{"compound": "MgZn2O3 (magnesium zinc oxide)", "space_group": "Cmc21", "system": "under uniaxial strain of +1.6% in the [010] direction", "method": "DFT (PBE)", "calculated direct band gap [eV]": 1.326, "lab value": "MgZn2O3 (alloy, P63mc): band gap = 3.99 eV (film, optical transmission)"}
{"compound": "Ag4GeCS6", "space_group": "Cm", "method": "HSE06@PBE", "calculated direct band gap [eV]": 1.536}